DFT results

Q: What does DFT-PBEsol give for orthorhombic ordered Al0.25In0.75Sb0.5P0.5 (Cmm2, orthorhombic) (external pressure of 3 GPa)?
A: The unit-cell edge length a is 8.429 Å, the b is 8.510 Å, the unit-cell parameter c is 6.012 Å, the ρ is 5.212 g/cc and the average nearest-neighbor distance is 2.501 Å.

Q: What does DFT-PBEsol give for cubic NiGdO3 (Pm-3m, cubic) (external pressure of 3 GPa)?
A: The unit-cell edge length a is 3.696 Å, the ρ is 8.677 g/cc, the average nearest-neighbor distance is 2.001 Å and the avg. NN distance at the Gd site (12 neighbors) is 2.614 Å.

Task: estimate the DFT-PBEsol result for rhombohedral Co6Nb7 (R-3m, rhombohedral) (biaxially strained by -1% in the (0001) plane).
Answer: unit-cell edge length a 4.866 Å, unit-cell parameter c 25.97 Å, ρ 9.391 g/cc, average nearest-neighbor distance 2.512 Å, distance from niobium to the closest atom in its first coordination shell 2.493 Å and distance from Nb to its farthest first-shell neighbor 3.100 Å

Task: estimate the DFT-r2SCAN result for orthorhombic ordered Ta0.5Nb0.5O2 (Pmmm, orthorhombic) (+1% strain applied along the [010] axis).
Answer: unit-cell edge length a 2.868 Å, b 7.072 Å, unit-cell parameter c 7.012 Å, ρ 7.889 g/cc, average nearest-neighbor distance 2.011 Å and distance from niobium to the closest atom in its first coordination shell 2.011 Å

Task: estimate the DFT-r2SCAN result for monoclinic Al3InSc2N6 (Cm, monoclinic) (biaxially strained by -1.5% in the (001) plane).
Answer: unit-cell edge length a 9.954 Å, b 3.001 Å, unit-cell parameter c 8.897 Å, ρ 5.107 g/cc, average nearest-neighbor distance 2.057 Å and distance from nitrogen to the closest atom in its first coordination shell 2.003 Å

Task: estimate the DFT-PBE result for hexagonal Ni5Lu (P6/mmm, hexagonal) (-1% strain applied along the [1-100] axis).
Answer: unit-cell edge length a 4.808 Å, unit-cell parameter c 3.965 Å, ρ 9.734 g/cc, average nearest-neighbor distance 2.469 Å, distance from lutetium to the closest atom in its first coordination shell 2.770 Å and distance from Lu to its farthest first-shell neighbor 3.135 Å
Experiment gives unstrained Ni5Lu (P6/mmm) a = 4.834, c = 3.969 Å (diffraction).

Task: estimate the DFT-PBEsol result for monoclinic GeSi2 (C2/m, monoclinic) (biaxially strained by -1.5% in the (001) plane).
Answer: unit-cell edge length a 12.73 Å, b 3.849 Å, unit-cell parameter c 5.553 Å, ρ 3.467 g/cc, average nearest-neighbor distance 2.349 Å and distance from germanium to the closest atom in its first coordination shell 2.385 Å

Task: estimate the r2SCAN+D3(BJ) result for monoclinic Pt3TiSSe7 (Pm, monoclinic).
Answer: unit-cell edge length a 6.246 Å, b 3.652 Å, unit-cell parameter c 11.25 Å, ρ 7.880 g/cc, average nearest-neighbor distance 2.467 Å and β (conventional cell) 90.40 degrees

Q: What does DFT-PBE give for TaSiCSn (Pmm2) (at 20 GPa)?
A: The unit-cell edge length a is 2.875 Å, the b is 2.890 Å, the unit-cell parameter c is 7.223 Å, the ρ is 9.400 g/cc, the average nearest-neighbor distance is 2.085 Å and the distance from tantalum to the closest atom in its first coordination shell is 2.604 Å.

Task: estimate the DFT-PBE result for monoclinic CoFe2MnB2 (Cm, monoclinic) (biaxially strained by -1.6% in the (001) plane).
Answer: unit-cell edge length a 6.951 Å, b 4.113 Å, unit-cell parameter c 5.030 Å, ρ 7.898 g/cc, average nearest-neighbor distance 2.113 Å and distance from boron to the closest atom in its first coordination shell 2.056 Å

Q: What does DFT-PBE give for rhombohedral Mg2AsI (R3m, rhombohedral) (external pressure of 2 GPa)?
A: The unit-cell edge length a is 4.394 Å, the unit-cell parameter c is 21.68 Å, the ρ is 3.442 g/cc, the average nearest-neighbor distance is 2.596 Å and the avg. NN distance at the I site (4 neighbors) is 2.993 Å.

Q: What does PBE+U give for FeZnS3O8 (C2)?
A: The unit-cell edge length a is 13.77 Å, the b is 5.206 Å, the unit-cell parameter c is 11.78 Å and the β (conventional cell) is 104.3 degrees.

Q: What does r2SCAN+D3(BJ) give for monoclinic ordered MoSe0.75S1.25 (Cm, monoclinic) (biaxially strained by -1.2% in the (100) plane)?
A: The unit-cell edge length a is 25.94 Å, the b is 3.179 Å, the unit-cell parameter c is 5.499 Å, the ρ is 5.842 g/cc, the average nearest-neighbor distance is 2.421 Å and the distance from molybdenum to the closest atom in its first coordination shell is 2.384 Å.

Q: What does PBE+U give for Gd2ZnIrO6 (P21/c)?
A: The unit-cell edge length a is 5.402 Å, the b is 5.835 Å, the unit-cell parameter c is 9.419 Å and the β (conventional cell) is 124.7 degrees.

Q: What does DFT-PBEsol give for monoclinic ScYSi2O7 (C2, monoclinic)?
A: The unit-cell edge length a is 6.689 Å, the b is 8.673 Å, the unit-cell parameter c is 4.695 Å, the ρ is 3.759 g/cc, the average nearest-neighbor distance is 1.731 Å and the β (conventional cell) is 101.6 degrees.

Q: What does DFT-PBEsol give for tetragonal Ti2La3N3O4 (I-4m2, tetragonal)?
A: The unit-cell edge length a is 3.904 Å, the unit-cell parameter c is 20.53 Å, the ρ is 6.563 g/cc, the average nearest-neighbor distance is 2.132 Å, the distance from lanthanum to the closest atom in its first coordination shell is 2.331 Å and the distance from La to its farthest first-shell neighbor is 2.912 Å.